{"formula": "La3Sc5O12", "sg": "Ia-3d", "case": "(100) surface", "xc": "DFT-r2SCAN", "surface formation energy [J/m^2]": 1.31}
{"formula": "4H-Ge", "sg": "P63/mmc", "xc": "DFT-r2SCAN", "cell volume per atom [Å3/atom]": 22.9, "lab value": "Ge (Fd-3m): volume 22.64 Å³/atom (298 K, diffraction)"}
{"formula": "Sc5Hf5Si6", "sg": "Amm2", "xc": "a learned potential, on slabs that it relaxed and DFT didn't", "Wulff-averaged surface energy from slabs optimized by a machine learning interatomic potential without DFT relaxation [J/m^2]": 2.01, "surface area share of the dominant form in the equilibrium morphology (slabs relaxed by ML potential, not DFT) [%]": 20, "equilibrium crystal shape (ECS) flatness (slabs relaxed by ML potential, not DFT)": 1.11, "equilibrium morphology elongation (slabs optimised with an ML potential, not with DFT)": 1.02, "equilibrium morphology sphericity (slabs optimised by ML potential, not by DFT)": 0.97}
{"formula": "hexagonal Ta2Ni3Ge", "sg": "P6_3/mmc", "xc": "DFT-r2SCAN", "transport spin polarisation P_t (negative for minority spin) [%]": 19, "smallest principal plasma frequency [eV]": 2.80, "maximum directional plasma frequency ω_p,max [eV]": 3.89, "ρ × λ [10⁻¹⁶ Ω m²]": 16.4, "ρλ figure of merit along the optimum axis [10⁻¹⁶ Ω m²]": 12.1, "resistivity × electron MFP, worst axis [10⁻¹⁶ Ω m²]": 20.0}